Fe3(PO4)2(OH)3 (Pbcn): theory against experiment

Density
- measured: 3.31 g/cm³ (kryzhanovskite)
- measured: 3.35 g/cm³ (kryzhanovskite, calculated from X-ray cell)
- calculated, r2SCAN+U: 3.62 g/cm³

Volume
- measured: 9.81 Å³/atom (diffraction)
- calculated, r2SCAN+U: 9.86 Å³/atom